Computed values

## rhombohedral Ga$_{5}$N$_{3}$As$_{2}$ (space group R3m, rhombohedral), (10-10) biaxial strain, ε = +2%
HSE06 results
volume: 15.9 Å³ per atom

## tetragonal Tl$_{2}$CaSiSe$_{4}$ (space group I-42m, tetragonal)
r2SCAN results
volume: 28.3 Å³ per atom

## monoclinic yttrium monosilicide (space group P2$_{1}$/m, monoclinic)
PET-OMat-S (machine-learned potential) results
volume: 21.7 Å³ per atom

## rhombohedral Mg$_{2}$STe (space group R3m, rhombohedral)
PBEsol results
volume: 27.5 Å³ per atom

## rhombohedral BiTeF (space group R-3m, rhombohedral)
PBEsol results
volume: 25.9 Å³ per atom

## monoclinic VTaHf$_{2}$S$_{4}$Se$_{4}$ (space group C2/m, monoclinic)
rVV10 results
volume: 22.6 Å³ per atom

## monoclinic ScLaNa$_{2}$SeS$_{3}$ (space group Pm, monoclinic)
MACE-MPA-0 (machine-learned potential) results
volume: 24.1 Å³ per atom

## K2YBiS4 (space group P2/m), +2.25% uniaxial strain along [100]
LDA results
volume: 25.3 Å³ per atom

## tetragonal AlGaSc$_{2}$N$_{4}$ (space group P4/mmm, tetragonal), at p = 3 GPa
r2SCAN results
volume: 10.2 Å³ per atom

## rhombohedral ZnSnS$_{2}$ (space group R3m, rhombohedral), (0001) biaxial strain, ε = +1.5%
rev-vdW-DF2 results
volume: 25.1 Å³ per atom

## tetragonal Fe$_{2}$YMg$_{2}$ (space group I4/mmm, tetragonal)
r2SCAN results
volume: 19.8 Å³ per atom

## triclinic PbSnCd$_{2}$PAs$_{3}$ (space group P1, triclinic)
PET-OMAD-S (machine-learned potential) results
volume: 27.9 Å³ per atom

## orthorhombic Si$_{4}$C$_{3}$Ge (space group Pmm2, orthorhombic)
PET-MAD-S 1.6 (machine-learned potential) results
volume: 12.3 Å³ per atom

## monoclinic LaGdON (space group P2/m, monoclinic)
SevenNet-l3i5 (machine-learned potential) results
volume: 16.3 Å³ per atom

## rhombohedral PbBaFr$_{2}$F$_{6}$ (space group R3, rhombohedral)
PET-MAD-S 1.6 (machine-learned potential) results
volume: 24.2 Å³ per atom

## Ge4CuSSe4 (space group R3m)
r2SCAN results
remark: doubtful: it relaxed to a cell whose proportions differ from the given one's by over 8%
volume: 23.0 Å³ per atom

## orthorhombic Mn$_{2}$La$_{2}$O$_{3}$Te$_{2}$ (space group Immm, orthorhombic)
PBEsol results
volume: 19.0 Å³ per atom

## cubic MgBa$_{3}$O (space group Pm-3m, cubic)
PBEsol results
volume: 33.2 Å³ per atom

## Hf3TiP4 (space group P3m1), at 5 GPa
HSE06 results
volume: 16.7 Å³ per atom

## rhombohedral Al$_{2}$Ga$_{5}$As$_{4}$Sb$_{3}$ (space group R3m, rhombohedral), (10-10) biaxial strain, ε = -0.5%
r²SCAN+D4 results
volume: 25.0 Å³ per atom

## orthorhombic Li$_{4}$Cs$_{2}$PSb (space group Pmm2, orthorhombic)
HSE06 results
volume: 28.4 Å³ per atom

## tetragonal Al$_{2}$CuHf (space group P4/mmm, tetragonal)
r2SCAN results
volume: 15.8 Å³ per atom

## cubic FeSc$_{3}$O (space group Pm-3m, cubic), (111) biaxial strain, ε = -0.5%
SOGGA11 results
volume: 16.8 Å³ per atom

## Hf4AlB2Te (space group P-6m2)
r2SCAN results
volume: 18.3 Å³ per atom

## 1T-TiSe2 (space group P-3m1)
LDA results
volume: 19.7 Å³ per atom
experiment: volume = 21.80 Å³/atom (diffraction)

## B1 N1 S2 Y4 (space group P2/m)
r2SCAN results
volume: 19.1 Å³ per atom

## trigonal La$_{3}$As$_{2}$Sb (space group P-3m1, trigonal)
MACE-MPA-0 (machine-learned potential) results
volume: 31.5 Å³ per atom

## spinel Ti$_{2}$MgO$_{4}$, uniaxial [001] strain of +2%
r2SCAN results
volume: 10.8 Å³ per atom

## monoclinic In$_{2}$LaSbTe$_{6}$ (space group Pm, monoclinic)
SCAN+rVV10 results
volume: 36.4 Å³ per atom

## tetragonal NiPd$_{2}$IrGe$_{2}$ (space group P-4m2, tetragonal)
r2SCAN results
volume: 14.5 Å³ per atom

## monoclinic Zn$_{2}$Hg$_{2}$Se$_{3}$Te (space group Cm, monoclinic), (001) biaxial strain, ε = +2.4%
PBEsol results
volume: 27.3 Å³ per atom

## orthorhombic AlGaP$_{2}$ (space group Pmm2, orthorhombic)
GFN1-xTB (tight binding) results
volume: 21.9 Å³ per atom